Formula, Space group, Case, Method, Remark, Result, experimental value
HfSn2GeO8, P-4m2, -, vdW-DF2, -, calculated largest gap near E_F 0.787 eV; calculated energy of the lowest unoccupied state relative to the highest occupied state 0.787 eV, -
HfSn₂S₃Se₃, R3, "neutral O interstitial defect, calculated in a cell of 36 atoms", r2SCAN+D3(BJ), -, calculated largest gap near E_F 0.722 eV; calculated energy of the lowest unoccupied state relative to the highest occupied state 0.722 eV, -
SrTeO₃ (strontium tellurite), P2₁/c, "Bi dopant on a Te site, site fraction 1/8", DFT (PBEsol), -, calculated largest gap near E_F 2.912 eV; calculated energy of the lowest unoccupied state relative to the highest occupied state 0.308 eV, -
MgV₂O₂F₆, C2, -, PBE0, doubtful, calculated largest gap near E_F 3.926 eV, -
Sr2CaIn2As4, P-1, "neutral Ca vacancy, 36-atom cell", hybrid DFT (HSE06), doubtful: the cell's symmetry or starting geometry may have kept it from a lower structure, calculated largest gap near E_F 0.594 eV; calculated energy of the lowest unoccupied state relative to the highest occupied state 0.000 eV, -
Mg3CdZn2S6, R3m, -, DFT-LDA, -, calculated largest gap near E_F 1.665 eV; calculated energy of the lowest unoccupied state relative to the highest occupied state 1.665 eV, -
B7P3As2Sb2, R3m, "Bi substituting for Sb (site 2 of 2), 1 in 8", HSEsol+SOC, -, calculated largest gap near E_F 0.434 eV; calculated energy of the lowest unoccupied state relative to the highest occupied state 0.434 eV, -
α-vanadia, -, "Se dopant on an O site (1-fold site), site fraction 1/20", GW (G0W0 from HSE06), -, calculated largest gap near E_F 3.086 eV; calculated energy of the lowest unoccupied state relative to the highest occupied state 3.086 eV, "undoped V2O5 (orthorhombic Pmmn): optical gap = 2.08 eV (powder, 300 K, UV-vis diffuse reflectance)"
In₂Al₃N₅, C2, "Zn dopant on an Al site (site 1 of 2), site fraction 1/9", r2SCAN+rVV10, -, calculated largest gap near E_F 1.598 eV; calculated energy of the lowest unoccupied state relative to the highest occupied state 0.018 eV, -
HgZnSTe, I2₁2₁2₁, "neutral S self-interstitial, calculated in a cell of 32 atoms", GAM, -, calculated largest gap near E_F 0.656 eV; calculated energy of the lowest unoccupied state relative to the highest occupied state 0.656 eV, -
ReOF2, -, "neutral F vacancy (site 2 of 2) in a sheet, 32-atom cell", hybrid DFT (HSE06), -, calculated largest gap near E_F 0.385 eV, -
CuSiO₃ (copper(II) metasilicate), Pmma, "Mg dopant on a Si site, Mg doping level: 25%", hybrid DFT (HSE06), not the ground state, calculated largest gap near E_F 1.622 eV; calculated energy of the lowest unoccupied state relative to the highest occupied state 0.461 eV; M_tot per cell 2 μ_B; largest local magnetic moment (spin contribution) 0.538 μ_B, "undoped CuSiO3 (dehydrated dioptase, R-3): band gap = 3.52 eV (powder, 300 K, UV-VIS reflectance)"
SiO₂ (silicon dioxide), Pnnm, "N dopant on an O site (site 1 of 3), N doping level: 3.12%", hybrid DFT (HSE06), -, calculated largest gap near E_F 3.383 eV; calculated energy of the lowest unoccupied state relative to the highest occupied state 2.963 eV; M_tot per cell 1 μ_B; largest local magnetic moment (spin contribution) 0.612 μ_B, "undoped SiO2 (quartz, P3121): band gap = 9.0 eV (approximate)"
K₂NaInBr₄, P2/m, "neutral Na-site vacancy, calculated in a cell of 32 atoms", hybrid DFT (HSE06), -, calculated largest gap near E_F 3.346 eV; calculated energy of the lowest unoccupied state relative to the highest occupied state 0.000 eV; M_tot per cell 1 μ_B; largest local magnetic moment (spin contribution) 0.097 μ_B, -
Ca2CrNbO6, P21/c, "neutral Nb vacancy, 40-atom cell", SOGGA, not the ground state; doubtful, calculated largest gap near E_F 0.556 eV, -
Fr₅AuBr₄, Fmmm, "S dopant on a Br site (site 2 of 2), site fraction 1/12", r2SCAN0, -, calculated largest gap near E_F 2.696 eV; calculated energy of the lowest unoccupied state relative to the highest occupied state 0.000 eV; M_tot per cell 1 μ_B; largest local magnetic moment (spin contribution) 0.955 μ_B, -
Ga₂SSe₂, Cc, -, hybrid DFT (HSE06), -, calculated largest gap near E_F 2.571 eV; calculated energy of the lowest unoccupied state relative to the highest occupied state 2.571 eV, -
LiNbO3-type zinc metatitanate, R3c, -, DSH, -, calculated largest gap near E_F 5.390 eV; calculated energy of the lowest unoccupied state relative to the highest occupied state 5.390 eV, ZnTiO3 (R-3): band gap = 3.1 eV
w-indium(III) nitride, -, "Ru dopant on an In site, site fraction 1/24", hybrid DFT (HSE06), -, calculated largest gap near E_F 0.771 eV; calculated energy of the lowest unoccupied state relative to the highest occupied state 0.000 eV, undoped InN (P63mc): band gap = 0.7 eV (approximate)
Cu2ZnSiSe4, Pmn21, -, hybrid DFT (HSE06), -, calculated largest gap near E_F 1.684 eV; calculated energy of the lowest unoccupied state relative to the highest occupied state 1.684 eV, "band gap = 2.35 eV (roughly, a direct gap, at room temperature, by electrolyte electroreflectance, on a single crystal)"
TiSi₇C₈, Cm, -, hybrid DFT (HSE06), -, calculated largest gap near E_F 2.499 eV; calculated energy of the lowest unoccupied state relative to the highest occupied state 2.499 eV, -
Zr₂TiGeO₈, C222, "vanadium dopant on a Ti site, site fraction 1/4", DD-r2SCANH, doubtful, calculated largest gap near E_F 4.304 eV, -
Zn₃PBrI₂, Pm, "neutral I-site vacancy (3-fold site), calculated in a cell of 28 atoms", SOGGA11, doubtful, calculated largest gap near E_F 0.851 eV, -
Li₂BF₅, I4₁/amd, -, hybrid DFT (HSE06), -, calculated largest gap near E_F 10.09 eV; calculated energy of the lowest unoccupied state relative to the highest occupied state 10.09 eV, -
Hg₂Zn₅S₆Se, P1, -, hybrid DFT (HSE06), -, calculated largest gap near E_F 1.777 eV; calculated energy of the lowest unoccupied state relative to the highest occupied state 1.777 eV, -
KSnFBr₂, P2₁/m, "neutral Br-site vacancy (5-fold site), calculated in a cell of 30 atoms", optB88-vdW, -, calculated largest gap near E_F 1.622 eV; calculated energy of the lowest unoccupied state relative to the highest occupied state 0.398 eV, -
CaInAlS4, Cmcm, "neutral In-on-Al antisite, 28-atom cell", hybrid DFT (HSE06), -, calculated largest gap near E_F 2.554 eV; calculated energy of the lowest unoccupied state relative to the highest occupied state 2.554 eV, -
K₂Sb₂SeTe₃, P1, "neutral Se antisite on the Te site (site 2 of 3), calculated in a cell of 32 atoms", DD-RSH-CAM, -, calculated largest gap near E_F 1.886 eV; calculated energy of the lowest unoccupied state relative to the highest occupied state 1.886 eV, -
fergusonite yttrium orthoniobate, C2/c, "Si dopant on an O site (4-fold site), site fraction 1/16", r2SCAN0, -, calculated largest gap near E_F 2.676 eV; calculated energy of the lowest unoccupied state relative to the highest occupied state 2.292 eV, undoped YNbO4 (C2/c): band gap = 4.4 eV (transmittance)
GeBi₂Te₄, R3̄m, -, DFT-LDA, -, calculated largest gap near E_F 0.646 eV; calculated energy of the lowest unoccupied state relative to the highest occupied state 0.646 eV, band gap = 0.18 eV
InAl₃P₄, Pc, -, rev-vdW-DF2, -, calculated largest gap near E_F 1.799 eV; calculated energy of the lowest unoccupied state relative to the highest occupied state 1.799 eV, -
Na₅InS₄, P2₁/m, "neutral S self-interstitial, calculated in a cell of 40 atoms", hybrid DFT (HSE06), -, calculated largest gap near E_F 2.771 eV; calculated energy of the lowest unoccupied state relative to the highest occupied state 2.771 eV, -